{"formula": "Li7TaO6", "sg": "R3", "case": "+1.2% biaxial strain in the (0001) plane", "xc": "r²SCAN", "remark": "without LO-TO splitting", "highest zone-center phonon [cm-1]": 747}
{"formula": "AlBNP", "sg": "#25", "case": "biaxially strained by -3% in the (010) plane, cell otherwise fixed", "xc": "CHGNet 0.3.0 (machine-learned potential)", "remark": "doubtful: it relaxed to a cell whose proportions differ from the given one's by over 8%; without LO-TO splitting", "highest zone-center phonon [cm-1]": 541}
{"formula": "Ti5Ga intermetallic", "sg": "#65", "case": "+3% strain along [001], no Poisson relaxation", "xc": "PBEsol", "remark": "without LO-TO splitting", "highest zone-center phonon [cm-1]": 247}
{"formula": "InYO2 (indium yttrium oxide)", "sg": "#166", "xc": "r²SCAN", "remark": "without LO-TO splitting", "highest zone-center phonon [cm-1]": 568}
{"formula": "Ta3NbNi2 intermetallic", "sg": "#42", "xc": "PET-OMat-S (machine-learned potential)", "remark": "without LO-TO splitting", "highest zone-center phonon [cm-1]": 321}
{"formula": "MgHgZn2S4 (magnesium mercury zinc sulfide)", "sg": "#160", "case": "(0001) biaxial strain, ε = +1.2%", "xc": "r²SCAN", "remark": "without LO-TO splitting", "highest zone-center phonon [cm-1]": 377}
{"formula": "Mg5Zn2O7", "sg": "I4/mmm", "case": "at 2.5 GPa", "xc": "PBEsol", "remark": "without LO-TO splitting", "highest zone-center phonon [cm-1]": 662}
{"formula": "SnGe3C2", "sg": "#156", "case": "at 5 gigapascals", "xc": "r²SCAN", "remark": "without LO-TO splitting", "highest zone-center phonon [cm-1]": 684}
{"formula": "Ba5Te3SSe", "sg": "#8", "case": "+1.8% shear, axes [001] and [010]", "xc": "PET-OMAD-S (machine-learned potential)", "remark": "without LO-TO splitting", "highest zone-center phonon [cm-1]": 166}
{"formula": "Sc2SbAsO6", "sg": "#160", "case": "(10-10) biaxial strain, ε = -1.6%", "xc": "PET-OMat-S+D3(BJ) (machine-learned potential)", "remark": "without LO-TO splitting", "highest zone-center phonon [cm-1]": 752}
{"formula": "wurtzite beryllium oxide", "sg": "#186", "case": "uniaxial strain ε = -1% along [1-100]", "xc": "r²SCAN", "remark": "without LO-TO splitting", "highest zone-center phonon [cm-1]": 902, "measured": "unstrained BeO (bromellite, P63mc): highest zone-centre phonon = 1097 cm⁻¹ (Raman)"}
{"formula": "CdMgY2Cs2Se6", "sg": "#38", "xc": "r²SCAN", "remark": "without LO-TO splitting", "highest zone-center phonon [cm-1]": 338}
{"formula": "MgV2O6", "sg": "Amm2", "xc": "r²SCAN", "remark": "without LO-TO splitting", "highest zone-center phonon [cm-1]": 1077, "measured": "MgV2O6 (C2/m): highest zone-centre phonon = 925 cm⁻¹ (powder, Raman)"}
{"formula": "Cd2Pb4Se5Te", "sg": "#164", "case": "biaxially strained by +1.5% in the (0001) plane, cell otherwise fixed", "xc": "r²SCAN", "remark": "without LO-TO splitting", "highest zone-center phonon [cm-1]": 148}
{"formula": "NiAs-type ScTe", "sg": "P63/mmc", "case": "+1% uniaxial strain along [1-100]", "xc": "PET-MAD-S 1.6 (machine-learned potential)", "remark": "without LO-TO splitting", "highest zone-center phonon [cm-1]": 216}
{"formula": "V5RhZn2 intermetallic", "sg": "#115", "xc": "PBEsol", "remark": "without LO-TO splitting", "highest zone-center phonon [cm-1]": 300}